DFT results

## Cd4B6O12Te [No. 217]
DFT-r2SCAN results
calculated least direct gap: 3.96 eV

## Ti3Pt2Pb2 [No. 139], (001) slab
r2SCAN+rVV10 results
work function: 4.13 eV

## LaPtAgSn2 [No. 129], (112) slab
RPBE results
adsorption energy of C by RPBE: 3.45 eV
adsorption energy of CH3 by RPBE: 0.72 eV
adsorption energy of C less that of CH3 by RPBE: 2.73 eV

## K2BaO2 [No. 164]
r2SCAN+rVV10 results
magnetic moment: 0.00 μB per atom

## Pt2AuCd [No. 166], (10-11) slab, alternative termination
DFT-PBE results
surface energy: 0.82 J/m²

## HS–Si–Si–CH3 dimers at +1.5% strain
DFT-PBE results
strain and crowding energy: -0.01 eV per dimer
ionisation energy: 4.39 eV

## Hf2N2Te [No. 71]
DFT-HSE06 results
calculated least direct gap: 1.68 eV

## Na2ScO2F [No. 164]
DFT-r2SCAN results
magnetic moment: 0.00 μB per atom

## Cs2LiScBr6 [No. 164], ion: Bi3+
r2SCAN with spin-orbit coupling, ΔSCF scaled to measurement results
energy of Bi³⁺'s A band in absorption: 3.28 eV
energy of Bi³⁺'s emission: 3.05 eV

## La2GdGaO6 [No. 36]
DFT-r2SCAN results
largest atomic moment: 6.86 μB
magnetisation: 0.00 T
lead of parallel spins over the best other order: -2 meV per magnetic atom

## InSnAsO6 [No. 149]
r2SCAN+rVV10 results
magnetic moment: 0.00 μB per atom

## IrPtGe [No. 62], (101) slab
DFT-r2SCAN results
surface energy: 1.82 J/m²

## AcPtSi [No. 129]
r2SCAN+rVV10 results
volume: 23.5 Å³ per atom

## diaspore (aluminum oxyhydroxide)
DD-r2SCANH results
calculated band gap: 9.87 eV

## Ba2Pt2H [No. 187]
DFT-r2SCAN results
lowest optical vibration at Γ: 56 cm⁻¹
highest vibration at Γ, without the longitudinal shift: 1618 cm⁻¹

## Se in Al27Ga21N48
HSE (32% exact exchange) with Kumagai-Oba charge correction results
(+/−) depth: -0.0881 eV
optical ionisation energy: 0.794 eV

## BaAuBi [No. 194]
r2SCAN+rVV10 results
volume: 32.2 Å³ per atom
experiment: volume = 31.84 Å³/atom (diffraction)

## Ir3Si [No. 140]
DFT-r2SCAN results
volume: 13.7 Å³ per atom

## GdCuO3 [No. 167]
DFT-r2SCAN results
largest atomic moment: 6.86 μB
magnetisation: 0.00 T
lead of parallel spins over the best other order: -62 meV per magnetic atom

## TiV2C [No. 129], (001) slab
r2SCAN+rVV10 results
surface energy: 2.64 J/m²

## ScNi2In [Fm-3m]
DFT-r2SCAN results
volume: 15.1 Å³ per atom

## La2Ru2Pb [Cmmm]
DFT-r2SCAN results
volume: 25.7 Å³ per atom

## Hg5In5As6Se4 [No. 115], (001) slab, alternative termination
DFT-PBE results
surface energy: 0.63 J/m²

## Li-doped CuGaS2 (10^17.2 cm⁻³) grown at 900 °C with an anion share of 1 and a Cu share of 1
VASP (PBEsol with hybrid band edges) results
remark: a lower limit
log10 of the solubility per cm³: 21.50

## CsNa2BO3 [No. 59]
DFT-r2SCAN results
density: 3.93 g/cm³
energy above competing phases: -18 meV/atom
cohesive energy: 4.63 eV/atom

## TiW4As4 [No. 87], (110) slab
DFT-r2SCAN results
work function: 4.24 eV

## Si: silicon with 3 Si added, structure 83c5f8
Our DFT code (PBEsol) results
energy from the start: 1.15 eV

## Si_(1−x)Ge_x (x = 10%) doped with 10^19.55 cm⁻³ Ga and grown at 650 °C
VASP (PBEsol) results
log10 of the holes per cm³: 19.55
acceptor level: 0.0334 eV
supersaturation: 0.00894 eV

## CuGaCl4 [No. 20]
DFT-HSE06 results
calculated least direct gap: 3.77 eV

## boron-doped silicon with a dopant concentration of 10^20.7 cm⁻³, grown at 900 °C under a hydrogen partial pressure of 10^−2.5 bar and subsequently annealed at 400 °C
Our DFT code (r2SCAN) results
log10 of the holes per cm³: 20.69
supersaturation: 0.530 eV

## Rb2LiBi [No. 194]
HSE06+D3 results
volume: 36.1 Å³ per atom

## AcTcGe [No. 129]
r2SCAN+rVV10 results
formation energy: -0.45 eV per atom